First-principles data

hybrid DFT (HSE06) predicts that Sc4Ir2Si [R-3m] has a theoretical band gap Eg of 0.00 eV.
sX-LDA predicts that Ga2SeS [Pmn2_1] has a theoretical band gap Eg of 1.80 eV.
DFT (PBEsol) predicts that a (0001) slab of EuHg3 [P6_3/mmc] (5.0 Å thick) (remark: not the ground state) has a theoretical band gap Eg of 0.00 eV.
v2-sregTM predicts that a (110) slab of IrRh [Pmmn] (8.8 Å thick) has a theoretical band gap Eg of 0.00 eV.
HSE12s predicts that the (010) surface of La2ZnTiO6 [P21/c] (5.6 Å film) has a theoretical band gap Eg of 4.65 eV. Experimentally, bulk La2ZnTiO6 (P21/c) has a band gap of 3.9 eV (powder, diffuse reflectance).
hybrid DFT (HSE06) predicts that elpasolite K2NaCrF6 has a theoretical band gap Eg of 5.89 eV.
DFT (PBEsol) gives the (101) surface of Ti3MoCo2 [P4/mmm] (5.7 Å film) a theoretical band gap Eg of 0.00 eV.
hybrid DFT (HSE06) predicts that a (100) slab of SrCuZn2Ga [Imm2] (8.5 Å thick) has a theoretical band gap Eg of 0.00 eV.
hybrid DFT (HSE06) gives a (010) slab of LaGa3 [C2/m] (10.6 Å thick) a theoretical band gap Eg of 0.00 eV.
hybrid DFT (HSE06) gives a (010) slab of Ga3AlSeTe5 [Cm] (4.1 Å thick) a theoretical band gap Eg of 2.33 eV.
HSE12 gives Sc2HfZr2Co2 [P1] a theoretical band gap Eg of 0.00 eV.
hybrid DFT (HSE06) predicts that La2CoPtGe4 [Amm2] has a theoretical band gap Eg of 0.00 eV.
optPBE-vdW predicts that a (10-10) slab of LaCoZn [P-62m] (6.1 Å thick) has a theoretical band gap Eg of 0.00 eV.
HSEsol+SOC predicts that a (100) slab of LaZnAl [Imm2] (6.9 Å thick) has a theoretical band gap Eg of 0.00 eV.
DFT (r2SCAN) predicts that Mg3Lu3Ir2Au [P-62m] has a theoretical band gap Eg of 0.00 eV.
HISS gives an isolated sheet of boron monoselenide [Fmm2] (3L) a theoretical band gap Eg of 3.55 eV.